| formula | symmetry | system | functional | remark | volume [Å³ per atom] | experiment |
|---|---|---|---|---|---|---|
| Pt3Cu4 | R3m | at 3 GPa | MEAM (force field) | - | 13.3 | - |
| ordered Sb4Se0.5S2.5 | C2/m | - | rev-vdW-DF2 | - | 26.4 | - |
| La4Pd3Rh | P-1 | +2% biaxial strain in the (001) plane | HISS | - | 25.9 | - |
| cubic scandium dodecaboride | - | - | DFT (r2SCAN) | - | 7.8 | volume 7.80 Å³/atom (diffraction) |
| In2Al2NAs3 | Pmm2 | -1% uniaxial deformation along [001] | DFT (PBEsol) | - | 21.5 | - |
| YSO | P1 | Cm ordering, 64% unlike pairs | SevenNet-0 (machine-learned potential) | - | 18.6 | - |
| ScTaN2O | P4mm | - | DFT (PBEsol) | - | 13.7 | - |
| In3Al2P3As2 | R3m | - | GFN1-xTB (tight binding) | - | 24.5 | - |
| Ga3Al2N4P | R3m | at 6 GPa | MACE-MPA-0 (machine-learned potential) | - | 12.2 | - |
| HgMoF6 | P63/mmc | - | rev-vdW-DF2 | doubtful | 18.4 | - |
| NaBiS2 | I41/amd | +0.5% uniaxial strain along [110] | DFT (r2SCAN) | - | 23.3 | - |
| La2Pd2AlInGa4 | Pmm2 | - | MACE-MPA-0 (machine-learned potential) | - | 21.2 | - |
| TiSiC2 | R3m | - | DFT (PBEsol) | - | 11.6 | - |
| CaCuSbTe3 | P21/m | - | MACE-MPA-0 (machine-learned potential) | doubtful: it relaxed to a cell whose proportions differ from the given one's by over 8% | 30.3 | - |
| C3H7NO2 | P-1 | - | rVV10 | - | 8.9 | volume 9.91 Å³/atom (diffraction) |
| Ti2NbCo4Ge4 | Immm | +1.5% biaxial strain in the (010) plane | DFT (r2SCAN) | - | 13.8 | - |
| carbon oxysulfide | R3m | - | HSE06+D3 | - | 22.9 | - |
| SmIn2O4Cl | P4/mmm | - | SevenNet-l3i5 (machine-learned potential) | - | 16.8 | - |
| InGa5PSb5 | P3m1 | - | DFT (PBEsol) | - | 28.1 | - |
| MnFe8Pt3 | P2/m | - | hybrid DFT (HSE06) | not the ground state; doubtful | 13.9 | - |
| UCoGa5 | P4/mmm | +3% uniaxial strain along [001] | DFT (PBEsol) | - | 16.7 | unstrained UCoGa5 (P4/mmm): volume 17.21 Å³/atom (diffraction) |
| Fe5Co2Ni | Cmm2 | - | EAM (force field) | - | 11.5 | - |
| Ta4Si3P | R-3m | - | DFT (PBEsol) | - | 16.4 | - |
| Ta4Pd | Fmmm | - | EAM (force field) | doubtful: it relaxed to a cell whose proportions differ from the given one's by over 8% | 17.7 | - |